Computed values

At the PBE+D3(BJ) level, trigonal Ga4S3Se in P3m1 (under biaxial strain of -0.8% in the (0001) plane) shows an atomic volume of 21.9 Å^3/atom. According to DFT-PBEsol, tetragonal LaMgO4Sc in I4mm has a ΔE_f of -3.07 eV atom⁻¹. In the lab, GaN (P63mc) shows a volume of 11.52 Å³/atom (diffraction). According to PET-OMAD-S (machine-learned potential), hexagonal GaN in P63/mmc (P63/mmc symmetry prior to optimization) has an atomic volume of 11.2 Å^3/atom. Experimentally, IRb (Fm-3m) at ambient pressure has a volume of 49.21 Å³/atom (diffraction). According to DFT-PBE, hexagonal IRb in P63/mmc (pressure: 1 GPa, input structure: P63/mmc) has an atomic volume of 48.2 Å^3/atom. According to vdW-DF-cx, hexagonal NbSe4W in P-6m2 has an atomic volume of 20.8 Å^3/atom. At the PBE+U level, EuZnP in P63/mmc shows a ΔE_f of -0.74 eV atom⁻¹. According to SCAN, hexagonal BaMn2O6Sr in P-6m2 (AFM stacking of FM (0001) layers) has a largest local magnetic moment (spin contribution) of 2.626 μB. According to DFT (LDA), AlSbSeTe2 in R3m has a bulk elastic modulus of 39 GPa. According to PET-OMAD-S (machine-learned potential), orthorhombic Ag5Al2Cd in Pmm2 (remark: without LO-TO splitting) has a highest phonon wavenumber at q = 0 (without LO–TO splitting) of 241 cm^-1. At the PBE+D3(BJ) level, monoclinic AsCd2PTe6 in Cm (-1.5% uniaxial strain parallel to [010]) shows a calculated band-gap energy of 0.00 eV. At the DFT-PBE level, trigonal C2Nb2TaW in P3m1 (under biaxial strain of -2% in the (0001) plane) shows an electronic density of states near the Fermi level (within about 0.4 eV) of 0.388 states/eV per atom, an elastic strain energy of 18.37 meV per atom and an average in-plane stress (tensile positive) of -10.96 GPa. According to DFT-PBEsol, trigonal AlGaP3Sb in P3m1 has an electronic density of states near the Fermi level (within about 0.2 eV) of 0.311 states/eV per atom.